AlAuNiZr [#164]
functional: PET-OMat-S (machine-learned potential)
G<sub>VRH</sub>: 54.43 GPa
Young's modulus E in the Hill approximation: 144.3 GPa
second-order elastic constant C<sub>11</sub>: 217.1 GPa
second-order elastic constant C<sub>12</sub>: 108.3 GPa
second-order elastic constant C<sub>13</sub>: 93.98 GPa
second-order elastic constant C<sub>33</sub>: 212.3 GPa

Sn<sub>3</sub>TeSe<sub>8</sub> [#166], [11-20]–[0001] shear strain: +0.75%
functional: HSE06+D3(BJ)
remark: doubtful: the gap is so narrow that the bands may be crossed or inverted
calculated energy band gap: 0.1 eV

LaScCu2O4 [P-3m1]
functional: SevenNet-l3i5+D3(BJ) (machine-learned potential)
bulk modulus K: 107 GPa

ZrVW [Imma]
functional: optB88-vdW
remark: doubtful: it includes the strain energy of another functional's geometry
formation energy from the elements: -0.1 eV/atom

Al3P2As [P3m1]
functional: GW (G₀W₀@PBE)
calculated minimum direct band gap: 3.142 eV

InPdCuLa [#160]
functional: DFT (r2SCAN)
density: 8.031 g/cc
⟨d<sub>NN</sub>⟩: 2.768 Å
a-axis length: 4.615 Å
c-axis lattice parameter: 14.25 Å
mean bond length between the Cu site and its 10 nearest neighbours: 2.943 Å

Cd<sub>2</sub>Mg<sub>2</sub>Cs<sub>4</sub>As<sub>3</sub>P [#42]
functional: rev-vdW-DF2
calculated minimum direct band gap: 0.702 eV

Nb2Pb [I4/mmm]
functional: PET-OMat-S (machine-learned potential)
lowest optical-branch frequency at the BZ center (negative for an imaginary mode): 132.2 cm-1

K2NiF4-type Ca<sub>2</sub>SiO<sub>4</sub>, under biaxial strain of +3% in the (100) plane
functional: MACE-MPA-0 (machine-learned potential)
average volume per atom: 11 Å3/atom
experiment: unstrained Ca2SiO4 (P21/c): volume = 12.32 Å³/atom (diffraction)

InBa<sub>5</sub> [#123], biaxially strained by +2.4% in the (100) plane, cell otherwise fixed
functional: r²SCAN+SOC
calculated energy band gap: 0.0 eV

Cs<sub>2</sub>H<sub>2</sub>S [#15]
functional: DFT (r2SCAN)
remark: doubtful
orientationally averaged effective hole mass (harmonic average): 2.302 m_e

Ta<sub>3</sub>W [#71]
functional: PET-OMAD-S (machine-learned potential)
average volume per atom: 17 Å3/atom

PbLiCa [#139]
functional: DFT (r2SCAN)
lowest optical-branch frequency at the BZ center (negative for an imaginary mode): 37.78 cm-1

Ag<sub>2</sub>LaBaSb<sub>2</sub> [#164], lattice parameters set to BaLaPd<sub>2</sub>Sb<sub>2</sub> values
functional: DFT (r2SCAN)
phonon-induced electrical resistivity parallel to the basal plane at 300 K: 76.34 micro-ohm cm
phonon contribution to the c-axis resistivity at 300 K: 1755 micro-ohm cm
EPC constant λ: 0.463
electron mean free path at 300 K: 3.185 nm

SnMoW [#139], external pressure of 3 GPa
functional: AM05
average volume per atom: 18 Å3/atom

VSeBr [P21/m]
functional: MN15-L
largest local magnetic moment (spin contribution): 2.181 Bohr magnetons

Rh<sub>3</sub>Zr [#221], lattice parameters set to TiRh<sub>3</sub> values
functional: DFT (r2SCAN)
calculated energy band gap: 0.0 eV

W2MoSi [Ama2]
functional: hybrid DFT (HSE06)
formation energy from the elements: -0.1 eV/atom

Al<sub>5</sub>RhZr [#123]
functional: DFT (PBEsol)
formation energy from the elements: -0.6 eV/atom

AuPtMg<sub>2</sub>Ba [#107]
functional: DFT (r2SCAN)
formation energy from the elements: -0.7 eV/atom

Na2Rh [Fm-3m]
functional: hybrid DFT (HSE06)
remark: doubtful: the run may have ended in a false, metastable or unconverged electronic or spin state
mean density of states in a window of roughly ±0.2 eV centred on E<sub>F</sub>: 1.030 states/eV per atom
spin polarization near the Fermi level: -85.74 %
second-order elastic constant C<sub>11</sub>: 54.16 GPa
second-order elastic constant C<sub>12</sub>: -2.42 GPa
second-order elastic constant C<sub>44</sub>: -0.24 GPa
largest local magnetic moment (spin contribution): 1.333 Bohr magnetons

Ti<sub>2</sub>Hf<sub>2</sub>CN<sub>3</sub> [#99]
functional: DFT (r2SCAN)
formation energy from the elements: -1.7 eV/atom

SnGe [#187], -3% strain along [0001], no Poisson relaxation
functional: DFT (LDA)
mean density of states in a window of roughly ±0.2 eV centred on E<sub>F</sub>: 0.055 states/eV per atom
E(ε) − E(0): 10.40 meV atom⁻¹
stress along the uniaxial loading direction (positive for tension): -4.039 GPa

Pb<sub>2</sub>SeS [#99]
functional: DFT (LDA)
average volume per atom: 26 Å3/atom

Na<sub>2</sub>N<sub>2</sub>C<sub>2</sub>SO [#6]
functional: r²SCAN+D3(BJ)
formation energy from the elements: -0.7 eV/atom

ZnAuPd [#107], biaxially strained by +2.25% in the (001) plane, cell otherwise fixed
functional: DFT (PBEsol)
mean density of states in a window of roughly ±0.2 eV centred on E<sub>F</sub>: 0.317 states/eV per atom
Fermi velocity averaged over the Fermi surface: 8.414 10⁵ m/s
E(ε) − E(0): 15.11 meV atom⁻¹
mean in-plane normal stress in the tension-positive convention: 6.662 GPa

NbTaZr<sub>2</sub>Ge<sub>2</sub> [#115]
functional: hybrid DFT (HSE06)
calculated energy band gap: 0.0 eV

Sn<sub>2</sub>GeSi [#12]
functional: GFN1-xTB (tight binding)
Θ<sub>D</sub> (elastic): 242.3 K

PbK<sub>2</sub>I<sub>4</sub> [#12]
functional: AM05
highest phonon frequency at q = 0 for the cell used in the calculation: 111.2 cm-1

B19 IrW, under biaxial strain of +1.5% in the (100) plane
functional: hybrid DFT (HSE06)
average volume per atom: 15 Å3/atom
experiment: unstrained IrW (Pmma): volume = 14.78 Å³/atom (diffraction)

In<sub>2</sub>Co [#123]
functional: DFT (PBEsol)
Θ<sub>D</sub> (elastic): 311.4 K

AgPd<sub>7</sub> [#225]
functional: MACE-MPA-0 (machine-learned potential)
average volume per atom: 16 Å3/atom